First-principles data

PBEsol run on triiron silicide (space group No. 221) finished: magnetization M = 1.54 μB per atom [expt.: Fe3Si (Fm-3m): saturation moment per atom 1.2 μB (saturation magnetization)]
LDA run on Al2FeF9 (space group No. 164), +2% biaxial strain in the (0001) plane finished: magnetization M = 0.42 μB per atom